DFT results

SnNi3 (I4/mmm, No. 139) was studied in DFT-r2SCAN, where its enthalpy of formation equals -0.10 eV atom⁻¹. Experimentally, SnNi3 (P63/mmc) has a formation enthalpy of -93.8 kJ/mol.
lead thiosilicate (P2_1/m, No. 11) was studied in PET-OMat-S (machine-learned potential), where its enthalpy of formation equals -0.62 eV atom⁻¹.
LiBi (P6_3/mmc, No. 194) was studied in DFT-PBEsol, where its enthalpy of formation equals -0.21 eV atom⁻¹.
Within PBE+U, MgV2F12 (I-42d, No. 122) is found to have an enthalpy of formation of -3.01 eV atom⁻¹.
TiGeSe (P4/nmm, No. 129) was studied in DFT-PBEsol, where its enthalpy of formation equals -0.87 eV atom⁻¹.
CaGa2 (R-3m, No. 166) was studied in SCAN (remark: doubtful: it includes the strain energy of another functional's geometry), where its enthalpy of formation equals -0.24 eV atom⁻¹. Experiment gives CaGa2 (P63/mmc) a formation enthalpy of -116 kJ/mol, or -0.402 eV per atom (give or take 0.05, at 298 K, by liquid-gallium solution calorimetry).
V3Cr3Sb2 (R32, No. 155) was studied in DFT-PBEsol, where its enthalpy of formation equals -0.08 eV atom⁻¹.
Within DFT-r2SCAN, Cd5OS4 (I-4m2, No. 119) is found to have an enthalpy of formation of -0.84 eV atom⁻¹.
CdMnOS (P4/nmm, No. 129) was studied in DFT-PBEsol (remark: not the ground state), where its enthalpy of formation equals -0.86 eV atom⁻¹.
phosphorus pentaselenide (C2/m, No. 12) was studied in BEEF-vdW (remark: doubtful: it includes the strain energy of another functional's geometry), where its enthalpy of formation equals 0.06 eV atom⁻¹.
Within PET-MAD-S 1.6 (machine-learned potential), Pb2Mg3S4Se (R3m, No. 160) is found to have an enthalpy of formation of -1.14 eV atom⁻¹.
Within PET-OMAD-S (machine-learned potential), Sr2PtAuZn12 (I4/mmm) is found to have an enthalpy of formation of -0.21 eV atom⁻¹.